First-principles data

crystal & symmetry & case & expt. & theory & remark & result \\
\hline
ZnMgO$_2$ & R$\bar{3}$m & uniaxial strain ε = +1.5% along [11$\bar{2}$0] & - & PET-OMat-S (machine-learned potential) & - & strain energy 1.434 meV/atom; uniaxial stress σ (positive in tension) 3.085 GPa \\
TaSbO5 & I4mm & at 20 GPa & - & GGA-PBEsol & - & unit-cell edge length a 5.277 Å; lattice parameter c 7.849 Å; crystallographic density D$_x$ 5.814 g/cc; average nearest-neighbor distance 1.833 Å; minimum first-shell coordination distance d$_{min}$ of Ta 1.756 Å; longest Ta bond length in the first coordination shell 1.881 Å \\
FeCo & Pm$\bar{3}$m & - & ordered moment = 2.8 μB (for Fe, ordered alloy, approximate, neutron diffraction and magnetization) & GGA-PBEsol & - & spin polarisation in the vicinity of the Fermi level -64.67 %; highest spin magnetic moment among all atomic sites 2.683 μ_B \\
AlGa$_2$YN$_4$ & Pm & -0.8% equibiaxial strain in (001) & - & GGA-PBEsol & - & unit-cell edge length a 5.157 Å; lattice parameter b 3.279 Å; lattice parameter c 5.897 Å; crystallographic density D$_x$ 5.185 g/cc; average nearest-neighbor distance 1.937 Å; minimum first-shell coordination distance d$_{min}$ of Y 2.134 Å \\
VN & P4/nmm & at 2 GPa & VN (Fm-3m) at ambient pressure: volume = 8.77 Å³/atom (diffraction) & GFN1-xTB (tight binding) & doubtful & mean atomic volume 8 Å^3/atom \\
ScTi$_3$N & Pm$\bar{3}$m & 1.5 GPa & - & rVV10 & - & DOS near E$_F$ (about ±0.2 eV) 1.136 states/eV per atom \\
Zn3InGaO6 & R3m & - & - & WC & - & hole effective mass m$_h$* harmonically averaged over directions 0.949 m_0 \\
Al$_3$YLa$_2$O$_9$ & P4/mmm & - & - & MACE-MPA-0 (machine-learned potential) & - & E$_f$ -3.4 eV atom⁻¹ \\
CrLiPBr & P3m1 & +1.5% equibiaxial strain in (0001) & - & HSE & - & total magnetic moment per atom 0.8 μB/atom \\
8H-SiC & P63mc & -0.75% biaxial strain in the (0001) plane & unstrained SiC (8-layer polytype, P63mc): volume = 10.34 Å³/atom (diffraction) & CHGNet 0.3.0 (machine-learned potential) & - & mean atomic volume 10 Å^3/atom \\
BiSb$_3$Se$_2$Te$_4$ & - & sheet, -0.5% uniaxial strain along the shortest lattice vector & - & HSE06@PBE & - & EA 4.1 eV \\
AlInSe$_3$ & R$\bar{3}$c & - & - & GGA-PBE & - & E$_f$ -0.5 eV atom⁻¹ \\